Formula, Space group, System, Theory, Remark, Average volume per atom [Å^3/atom], measured
B2PSb, P-4m2, pressurized to 2 GPa, DFT (LDA), -, 13.9, -
orthorhombic IrSi, -, -, PET-MAD-S 1.6 (machine-learned potential), doubtful: it relaxed to a cell whose proportions differ from the given one's by over 8%, 14.4, volume = 13.99 Å³/atom (diffraction)
GaAs, -, "biaxial ε∥ = -1.5%, (111) plane", bond-order (force field), -, 22.2, unstrained GaAs (F-43m): volume = 22.59 Å³/atom (diffraction)
ZnSiN2, R3m, "biaxial ε∥ = -1.5%, (0001) plane", vdW-DF, -, 10.9, -
β-Sn, I41/amd, at 4 GPa, DFT-PBE, -, 26.4, Sn (I41/amd) at ambient pressure: volume = 27.05 Å³/atom (diffraction)
niccolite (NiAs), -, -1.5% strain applied along the [0001] axis, optB88-vdW, -, 14.8, unstrained NiAs (P63/mmc): volume = 14.07 Å³/atom (diffraction)
AlB2-type ZrB2, P6/mmm, -0.8% strain applied along the [11-20] axis, DFT-PBEsol, -, 10.0, unstrained ZrB2 (P6/mmm): volume = 10.18 Å³/atom (diffraction)
Ge2Si, Fm-3m, -, DFT-PBEsol, -, 19.1, -
RbO3I, R3m, -, WC, -, 17.9, RbO3I (Pm-3m): volume = 18.47 Å³/atom (diffraction)
TaTiWC3, I4mm, -, DFT-PBEsol, -, 10.4, -
ZnAl2O4 spinel, Fd-3m, at 6 GPa, DFT-PBEsol, -, 9.2, ZnAl2O4 (Fd-3m) at ambient pressure: volume = 9.44 Å³/atom (diffraction)
anatase TiO2, -, "biaxial ε∥ = +2%, (001) plane", DFT-PBE, -, 11.9, unstrained TiO2 (I41/amd): volume = 12.01 Å³/atom (diffraction)
AlGaP2, R3m, -, DFT (r2SCAN), -, 20.4, -
NbMo, Pm-3m, -, MS2, -, 16.5, -
TiSi2, Fm-3m, -, DFT-PBEsol, -, 17.0, TiSi2 (Fddd): volume = 14.14 Å³/atom (diffraction)
IrPtRuNb, P4mm, -, DFT-PBEsol, -, 14.9, -
alpha-Ta, -, -, DFT (LDA), -, 17.1, volume = 18.06 Å³/atom (diffraction)
SnIn3, I4/mmm, -, DFT (r2SCAN), -, 26.6, -
D022 TaNi3, I4/mmm, -, PET-OMAD-S (machine-learned potential), -, 11.9, volume = 12.26 Å³/atom (diffraction)
Zn2SeTe, P-4m2, -3.6% biaxial strain in the (001) plane, DFT-PBEsol, -, 24.3, -
AuIn2, Fm-3m, at 2 GPa, DFT-PBEsol, -, 22.6, AuIn2 (Fm-3m) at ambient pressure: volume = 22.91 Å³/atom (diffraction)
AlGaN2, R3m, -, PET-MAD-S 1.6 (machine-learned potential), -, 10.9, -
O3-NaRhO2, R-3m, -, DFT-PBE, -, 11.4, volume = 10.75 Å³/atom (diffraction)
cubic BAs, F-43m, -, AM05, -, 13.6, volume = 13.63 Å³/atom (diffraction)